Calculated properties

HSE06 hybrid DFT predicts that boron nitride (BN) (F-43m) has a formation energy of -1.29 eV/atom. In experiments on BN (F-43m), the formation enthalpy is -266.8 kJ/mol (cubic (c-BN), 298 K, fluorine combustion calorimetry).

r2SCAN meta-GGA predicts that ditantalum boride (Ta2B) (I4/m) has a formation energy of -0.59 eV/atom.

HSE06 hybrid DFT gives Na2BaSnS4 (I-42m) a formation energy of -1.31 eV/atom.

r²SCAN+rVV10 gives In3AlN4 (Cm) a formation energy of -0.47 eV/atom.

r2SCAN meta-GGA predicts that SmGa2 (P6/mmm) has a formation energy of -0.81 eV/atom. When it is measured, the formation enthalpy is -221.1 kJ/mol (high-temperature direct synthesis calorimetry).

r2SCAN meta-GGA predicts that Cu2ZrSeS2 (C2/m) has a formation energy of -0.99 eV/atom.

r2SCAN meta-GGA gives BaPbBi4Nb4O18 (Amm2) a formation energy of -2.31 eV/atom.

r²SCAN+rVV10 predicts that K3AgSn3Se8 (P4/nbm) has a formation energy of -0.79 eV/atom.